First-principles data

| compound | space group | system | theory | remark | result | experimental value |
|---|---|---|---|---|---|---|
| Ba3As2P4N8O6 | P-1 | -1.2% uniaxial strain along [001] | r2SCAN+SOC | - | strain energy 1.008 meV/atom; σ_uniaxial (tensile > 0) -1.951 GPa | - |
| L12 Mn3Ge | - | -2.4% uniaxial strain parallel to [001] | r2SCAN+SOC | - | average DOS within approximately ±0.2 eV of the Fermi level 0.612 states/eV per atom; max. atomic spin moment ms 3.186 Bohr magnetons; maximum absolute m_orb over all atomic sites 0.003 Bohr magnetons | unstrained Mn3Ge (Pm-3m): ordered moment 0.87 μB (powder, for Mn, saturation magnetisation per Mn) |
| Be2CuGaS4 | I-42m, No. 121 | - | DFT (PBEsol) | - | theoretical bandgap 2.09 eV | - |
| TiPdAl | P63/mmc | - | vdW-DF3-opt1 | doubtful: it includes the strain energy of another functional's geometry | enthalpy of formation -0.70 eV atom⁻¹ | - |